DFT results

We ran hybrid DFT (HSE06) on PbCaTi2O6 (lead calcium titanium oxide) [P4/mmm, tetragonal] and found that its calculated E_gap is 2.7 eV.
In experiments on unstrained Ti (P63/mmc), the band gap is 0 eV (a metal, no gap). We ran DFT (PBEsol) on α-Ti [P63/mmc] (+3.6% shear strain between [0001] and [1-100]) and found that its calculated E_gap is 0.0 eV.
We ran PBE0@PBE on GeSiO4 [P21] (+1.6% uniaxial strain along [001]) and found that its calculated E_gap is 6.9 eV.
We ran hybrid DFT (HSE06) on CaCdGeP2 [P63mc] (+1% uniaxial strain along [11-20]) and found that its calculated E_gap is 0.4 eV.
When AlCo (Pm-3m) at ambient pressure is measured, the band gap is 0 eV (metallic, no gap). When B2 AlCo [Pm-3m, cubic] (at 6 gigapascals) is calculated with PW91, the calculated E_gap is 0.0 eV.
Experimentally, N4Si3 (Fd-3m) has a band gap of 4.85 eV (powder, soft X-ray emission and absorption). When γ-N4Si3 [Fd-3m, cubic] is calculated with DFT (r2SCAN), the calculated E_gap is 3.9 eV.
When 9R-BaGeO3 [R-3m, rhombohedral] is calculated with DFT (r2SCAN), the calculated E_gap is 2.6 eV.
When AlBN2 [Cm, monoclinic] is calculated with GW (G0W0@PBE), the calculated E_gap is 5.7 eV.